We ran SCAN+rVV10 on manganese aluminum (Cmcm, No. 63) and found that its average volume per atom is 14.0 A^3/atom.
When IrBaGe (P4/nmm, No. 129) is calculated with DFT (r2SCAN), the average volume per atom is 29.5 A^3/atom.
When InAlP2 (P-4m2) is calculated with DFT (LDA), the average volume per atom is 22.3 A^3/atom.
We ran DFT (LDA) on IrPt2Ge (Fmmm, No. 69) and found that its average volume per atom is 14.5 A^3/atom.
When alpha-diarsenic tritelluride (biaxial ε∥ = -1%, (001) plane) is calculated with rVV10, the average volume per atom is 30.1 A^3/atom. In the lab, unstrained As2Te3 (C2/m) shows a volume of 28.47 Å³/atom (diffraction).
When ScInAl2N4 (P2/m) (at 6 GPa) is calculated with PET-MAD-S 1.6 (machine-learned potential), the average volume per atom is 9.8 A^3/atom.
When GaInLi2Te4 (I-4, No. 82) is calculated with DFT (PBEsol), the average volume per atom is 30.8 A^3/atom.
When trigonal BaSi2 (P-3m1) is calculated with SOGGA, the average volume per atom is 24.0 A^3/atom. In the lab, it shows a volume of 25.20 Å³/atom (diffraction).
We ran DFT (r2SCAN) on Zn2TiO4 (Imma) and found that its average volume per atom is 10.8 A^3/atom. When Zn2TiO4 (P4322) is measured, the volume is 10.81 Å³/atom (diffraction).
When AlV3 (Pm-3n, No. 223) is calculated with AM05, the average volume per atom is 13.4 A^3/atom.
We ran DFT (PBEsol) on YLaLi2Se4 (P2/m, No. 10) and found that its average volume per atom is 23.6 A^3/atom.
We ran OFR2 on dinickel boride (I4/mcm, No. 140) (uniaxial [001] strain of -2.4%) and found that its average volume per atom is 8.4 A^3/atom. Experimentally, unstrained Ni2B (I4/mcm) has a volume of 8.82 Å³/atom (diffraction).